DFT results

We ran optB88-vdW on Hf2ZnCd in P4/mmm (remark: doubtful: the average over energy may be far from the value at the Fermi level itself, and can even change the other way) and found that its electronic DOS in a window of about ±0.2 eV centered on the Fermi energy is 0.919 states/eV per atom. When Ti4NO in P2/m (on the lattice of Ti4CO) is calculated with HSE06 hybrid DFT, the electronic DOS in a window of about ±0.2 eV centered on the Fermi energy is 0.282 states/eV per atom. When Al$_3$Ni$_2$ in Immm (+1% isotropic strain within the (100) plane) is calculated with r2SCAN meta-GGA, the electronic DOS in a window of about ±0.2 eV centered on the Fermi energy is 0.421 states/eV per atom, the strain energy per atom is 2.093 meV atom⁻¹ and the average in-plane stress (tensile positive) is 2.487 GPa. We ran r²SCAN+SOC on TiTa2Mo5 in I4/mmm (remark: doubtful: the average over energy may be far from the value at the Fermi level itself, and can even change the other way) and found that its electronic DOS in a window of about ±0.2 eV centered on the Fermi energy is 0.756 states/eV per atom. We ran r2SCAN meta-GGA on Ag$_4$PdSr in P$\bar{6}$m2 and found that its electronic DOS in a window of about ±0.2 eV centered on the Fermi energy is 0.289 states/eV per atom. We ran AM05 on AlMg$_2$Pd$_2$ in Immm (+1.5% uniaxial deformation along [001], cell otherwise fixed) and found that its electronic DOS in a window of about ±0.2 eV centered on the Fermi energy is 0.384 states/eV per atom. When CsCl-type rhodium aluminide (-1% isotropic strain within the (111) plane) is calculated with DFT (PBEsol), the electronic DOS in a window of about ±0.2 eV centered on the Fermi energy is 0.282 states/eV per atom, the avg. Fermi velocity v$_F$ is 5.539 10⁵ m/s, the strain energy per atom is 3.436 meV atom⁻¹ and the average in-plane stress (tensile positive) is -4.255 GPa. We ran DFT (PBEsol) on Hf$_2$Sn$_3$W in R$\bar{3}$m and found that its electronic DOS in a window of about ±0.2 eV centered on the Fermi energy is 0.971 states/eV per atom, its G$_{Hill}$ is 26.40 GPa, its Hill-averaged Young's modulus is 73.84 GPa, its elastic stiffness coefficient c$_{11}$ is 141.6 GPa, its elastic stiffness coefficient c$_{12}$ is 104.9 GPa and its elastic stiffness coefficient c$_{13}$ is 95.05 GPa. When CuTaN$_2$ (copper tantalum nitride) in P4/mmm is calculated with TPSS, the electronic DOS in a window of about ±0.2 eV centered on the Fermi energy is 0.402 states/eV per atom and the avg. Fermi velocity v$_F$ is 5.793 10⁵ m/s. We ran r2SCAN meta-GGA on AsCdSbSn in R3m (in the ZnSnAsSb lattice) and found that its electronic DOS in a window of about ±0.2 eV centered on the Fermi energy is 0.038 states/eV per atom. We ran AM05 on FeB in Cmcm and found that its electronic DOS in a window of about ±0.2 eV centered on the Fermi energy is 0.807 states/eV per atom, its avg. Fermi velocity v$_F$ is 2.447 10⁵ m/s, its spin polarisation in the vicinity of the Fermi level is -56.87 % and its largest local magnetic moment (spin contribution) is 1.127 μ_B. When FeB (Pnma) is measured, the ordered moment is 1.1 μB (for Fe, 4 K, magnetisation). We ran HSE12s on Au$_3$Ga$_2$Zn in P4/mmm and found that its electronic DOS in a window of about ±0.2 eV centered on the Fermi energy is 0.246 states/eV per atom. We ran HSE06 hybrid DFT on Sr2Pt2Sn in Immm and found that its electronic DOS in a window of about ±0.2 eV centered on the Fermi energy is 0.435 states/eV per atom. When NaMoCl6 in R-3 (+2% uniaxial strain along [0001]) is calculated with DFT (PBEsol), the electronic DOS in a window of about ±0.2 eV centered on the Fermi energy is 0.683 states/eV per atom, the spin polarisation in the vicinity of the Fermi level is 99.40 %, the largest local magnetic moment (spin contribution) is 0.729 μ_B, the strain energy per atom is 0.489 meV atom⁻¹ and the tension-positive uniaxial stress is 0.308 GPa. When CInTi$_2$ MAX phase (+3.6% isotropic strain within the (10$\bar{1}$0) plane) is calculated with rMS-RPBEl, the electronic DOS in a window of about ±0.2 eV centered on the Fermi energy is 0.320 states/eV per atom. When SnSi7 in P3m1 (-0.8% uniaxial strain along [1-100]) is calculated with r2SCAN meta-GGA, the electronic DOS in a window of about ±0.2 eV centered on the Fermi energy is 0.066 states/eV per atom, the strain energy per atom is 0.549 meV atom⁻¹ and the tension-positive uniaxial stress is -1.048 GPa.